Calculated properties

PBEsol gives wurtzite InAs [P63mc] (-1% biaxial strain in the (11-20) plane) (remark: without LO-TO splitting) a maximum zone-center phonon frequency (no LO-TO splitting) of 214 cm-1. Experiment gives InAs (P63mc) a highest zone-centre phonon of 217.2 cm⁻¹ (nanostructure, 78 K, Raman scattering).